Simulation summary

We ran r2SCAN on MgZn2O3 (No. 139) (+0.8% biaxial strain in the (001) plane) and found that its lattice constant a is 3.032 Å, its lattice constant c is 12.65 Å, its density is 5.798 g/cm³, its mean distance to the nearest neighbour is 2.103 Å, its shortest distance from Zn to its first shell of neighbours is 2.116 Å and its longest distance from Zn to its first shell of neighbours is 2.144 Å.
We ran r2SCAN on HgZn3STe3 (P3m1) and found that its lattice constant a is 4.270 Å, its lattice constant c is 14.12 Å, its density is 6.046 g/cm³, its mean distance to the nearest neighbour is 2.563 Å, its shortest distance from S to its first shell of neighbours is 2.333 Å and its longest distance from S to its first shell of neighbours is 2.538 Å.
We ran r2SCAN on Al2BP3 (No. 156) and found that its lattice constant a is 3.653 Å, its lattice constant c is 9.123 Å, its density is 2.483 g/cm³, its mean distance to the nearest neighbour is 2.172 Å, its shortest distance from P to its first shell of neighbours is 1.972 Å and its longest distance from P to its first shell of neighbours is 2.366 Å.
When MgZnO2 (No. 115) (-3% biaxial strain in the (001) plane) is calculated with r2SCAN, the lattice constant a is 3.133 Å, the lattice constant c is 9.462 Å, the density is 4.351 g/cm³, the mean distance to the nearest neighbour is 1.958 Å, the shortest distance from Zn to its first shell of neighbours is 1.968 Å and the longest distance from Zn to its first shell of neighbours is 1.973 Å.
When Zr2Ni2Sn (No. 65) (-0.75% biaxial strain in the (010) plane) is calculated with r2SCAN, the lattice constant a is 3.992 Å, the lattice constant b is 13.21 Å, the lattice constant c is 3.296 Å, the density is 8.000 g/cm³, the mean distance to the nearest neighbour is 2.573 Å and the shortest distance from Ni to its first shell of neighbours is 2.450 Å.
When Cu3AsTe4 (I-42m) is calculated with r2SCAN, the lattice constant a is 5.983 Å, the lattice constant c is 11.84 Å, the density is 6.077 g/cm³, the mean distance to the nearest neighbour is 2.561 Å, the shortest distance from Cu to its first shell of neighbours is 2.538 Å and the longest distance from Cu to its first shell of neighbours is 2.562 Å.
We ran r2SCAN on Y3CuSnS7 (P63) and found that its lattice constant a is 9.737 Å, its lattice constant c is 6.259 Å, its density is 4.352 g/cm³, its mean distance to the nearest neighbour is 2.415 Å, its shortest distance from Cu to its first shell of neighbours is 2.212 Å and its longest distance from Cu to its first shell of neighbours is 2.212 Å. Measurements on Y3CuSnS7 (P63) find a = 9.67 Å (hexagonal) and a density of 4.468 g/cm³ (hexagonal, calculated from X-ray cell).
When Hf2Sn (Cmmm) (+2% biaxial strain in the (100) plane) is calculated with r2SCAN, the lattice constant a is 4.375 Å, the lattice constant b is 14.45 Å, the lattice constant c is 4.156 Å, the density is 12.03 g/cm³, the mean distance to the nearest neighbour is 3.024 Å and the shortest distance from Hf to its first shell of neighbours is 3.017 Å.
When Y2Mn2CSi2 (No. 12) (at 1.5 GPa) is calculated with r2SCAN, the lattice constant a is 10.55 Å, the lattice constant b is 3.827 Å, the lattice constant c is 6.884 Å, the density is 5.357 g/cm³, the mean distance to the nearest neighbour is 2.198 Å and the mean distance from the Mn site to its first shell of neighbours is 1.846 Å.
When CdInAlSe3Te (No. 1) is calculated with r2SCAN, the lattice constant a is 5.887 Å, the lattice constant b is 5.966 Å, the lattice constant c is 7.098 Å, the density is 5.014 g/cm³, the mean distance to the nearest neighbour is 2.506 Å and the shortest distance from Al to its first shell of neighbours is 2.406 Å.
When orthorhombic Sb2Se3 (No. 62) is calculated with HSE06+D3, the lattice constant a is 12.06 Å, the lattice constant b is 3.961 Å, the lattice constant c is 11.55 Å, the density is 5.782 g/cm³, the mean distance to the nearest neighbour is 2.623 Å and the shortest distance from Sb to its first shell of neighbours is 2.582 Å. As measured, it has a = 11.741, b = 3.962, c = 11.585 Å (orthorhombic, 40 K, Pnma setting, powder XRD, on the paper's own axes) and a density of 5.88 g/cm³ (antimonselite).
When Sr2SnO4 (No. 64) (at 10 GPa) is calculated with HSE06, the lattice constant a is 5.564 Å, the lattice constant b is 12.24 Å, the lattice constant c is 5.679 Å, the density is 6.145 g/cm³, the mean distance to the nearest neighbour is 2.103 Å and the shortest distance from O to its first shell of neighbours is 2.000 Å.
We ran r2SCAN on BaNi3 (No. 166) (-1% uniaxial strain along [0001]) and found that its lattice constant a is 4.087 Å, its lattice constant c is 15.79 Å, its density is 6.836 g/cm³, its mean distance to the nearest neighbour is 2.488 Å, its shortest distance from Ba to its first shell of neighbours is 2.845 Å and its longest distance from Ba to its first shell of neighbours is 2.845 Å.
When orthorhombic perovskite KNbO3 (+1.2% biaxial strain in the (001) plane) is calculated with r2SCAN, the lattice constant a is 4.013 Å, the lattice constant b is 5.784 Å, the lattice constant c is 5.701 Å, the density is 4.517 g/cm³, the mean distance to the nearest neighbour is 2.074 Å and the shortest distance from K to its first shell of neighbours is 2.735 Å. In experiments on KNbO3 (orthorhombic perovskite, Amm2), a = 3.971, b = 5.693, c = 5.713 Å (ceramic, 300 K, Amm2 setting, X-ray diffraction, on the paper's own axes). In experiments on unstrained KNbO3 (distorted perovskite, Amm2), the density is 4.62 g/cm³.
When Sb2S3 (P21/c) (+1.6% biaxial strain in the (010) plane) is calculated with r2SCAN+D3(BJ), the lattice constant a is 4.320 Å, the lattice constant b is 9.737 Å, the lattice constant c is 13.37 Å, the density is 4.228 g/cm³, the mean distance to the nearest neighbour is 2.468 Å and the shortest distance from Sb to its first shell of neighbours is 2.438 Å. When unstrained Sb2S3 (Pnma) is measured, the density is 4.6 g/cm³ (293 K).
We ran r2SCAN on Cs2CaCd2Se4 (No. 12) (-2% biaxial strain in the (010) plane) and found that its lattice constant a is 16.23 Å, its lattice constant b is 4.443 Å, its lattice constant c is 8.287 Å, its density is 4.946 g/cm³, its mean distance to the nearest neighbour is 2.889 Å and its shortest distance from Cd to its first shell of neighbours is 2.572 Å.